(010)-oriented ordered NiP0.5As0.5 surface in C2/m, film thickness 7.0 Å by GGA-PBEsol → WF 4.91 eV
CdI2-type magnesium dibromide, tellurium-on-bromine substitution, biaxial ε_∥ = -0.5% on (0001), doping level 1/18 by BLYP+D3(BJ) → net magnetic moment of the simulation cell (spin only) 1 μB, maximum local spin moment 0.661 μB
(110)-oriented ScTaRu2 surface in Fm-3m, film thickness 11.1 Å by GGA-PBEsol → nearest-neighbor distance averaged over all atoms 2.636 Å, height difference between the highest and lowest nuclei in the film 9.408 Å, separation of the closest pair of atoms 2.567 Å
Hf2Ti2CN in Cmmm by SevenNet-l3i5 (machine-learned potential) → atomic volume 14.4 A^3/atom
WMoS2Te2, isolated sheet by revPBE (remark: doubtful) → electron affinity χ 4.67 eV
CsTiCl3 in Pm-3m by RPBE (remark: not the ground state) → density of states N(E) averaged over approximately E_F ± 0.4 eV 0.537 states/eV per atom, electron spin polarization in an energy window around E_F 99.47 %, maximum local spin moment 1.638 μB
GeSi6 in P1 by HSE → calculated max. energy gap near E_F 1.172 eV, calculated E_gap (HOMO-LUMO) 1.172 eV
aurous bromide (AuBr) in P4_2/ncm by PBE+D3(BJ) → a 4.203 Å, c-axis length 12.37 Å [expt.: a = 4.296, c = 12.146 Å (diffraction)]
Hf2W2N5 in C2/m by GGA-PBEsol → atomic volume 11.2 A^3/atom
Te2Se in P1 by WC (remark: doubtful: it includes the strain energy of another functional's geometry) → mixing enthalpy (reference states: Te and Se, both in space group P3121) -38.97 meV atom⁻¹
Si3GeC4 in Pm-3m by MACE-MPA-0 (machine-learned potential) → Voigt–Reuss–Hill shear modulus 161.8 GPa, Young's modulus (Voigt–Reuss–Hill average) 372.2 GPa, mixing energy relative to GeC and SiC in the Fm-3m structure 36.40 meV atom⁻¹
Sc3In4GaBAl3N12 in P3, neutral interstitial lithium atom, 24-atom cell, chemical potentials of the pure elements by LDA → energy of formation 0.77 eV
(110)-oriented TiGeSi surface in F222, film thickness 4.3 Å by GGA-PBE → nearest-neighbor distance averaged over all atoms 2.523 Å, height difference between the highest and lowest nuclei in the film 3.301 Å, separation of the closest pair of atoms 2.511 Å
SrSnF4 in R-3m, oxygen-on-fluorine substitution (next to 3 Sn and 1 Sr), 1 out of 16 by SevenNet-0 (machine-learned potential) → energy of substitution 1.59 eV
ordered In0.5Ga0.5Se in Cm, isolated sheet, 2 layers thick by PET-OMat-S+D3(BJ) (machine-learned potential) → cleavage energy E_cl 0.31 J/m2
MgCd2ZnS2O2 in Amm2, phosphorus-on-sulfur substitution (next to 2 Zn), 1 out of 8 by GGA-PBE → energy of substitution 2.48 eV
orthorhombic lanthanum indium oxide in Pnma by PBE0@PBE → calculated direct band gap 4.756 eV
Si5C3Ge2 in Cm, Bi substituting for Si (site 5 of 5), 1 in 15 by GGA-PBEsol → energy of substitution 1.71 eV
(111)-oriented antifluorite dipotassium monosulfide surface, film thickness 17.2 Å by r²SCAN → surface energy per unit area 0.20 J/m2
Pb2Si2GeC3 in Fmm2 by GGA-PBEsol → density of states N(E) averaged over approximately E_F ± 0.4 eV 0.293 states/eV per atom
indium(II) telluride (InTe), cadmium-on-indium substitution in a sheet, 1 out of 18 by GGA-PBEsol → a 4.312 Å, separation of the outermost nuclei along the surface normal 5.566 Å, ⟨d⟩ from the doped site to its 4 NNs 2.793 Å, relative change in area per atom 1.073 %
PdIr3Co6 in Pm by GGA-PBEsol → atomic volume 12.2 A^3/atom
TiWN in P3m1, manganese-on-tungsten substitution, 1 out of 9 by GGA-PBE → density of states N(E) averaged over approximately E_F ± 0.4 eV 0.469 states/eV per atom, electron spin polarization in an energy window around E_F 2.75 %, net magnetic moment of the simulation cell (spin only) 1.69 μB, maximum local spin moment 1.970 μB
SnGe2N4 in P21/m, (010) surface, 8.1 Å film by GGA-PBEsol → ionisation energy 5.82 eV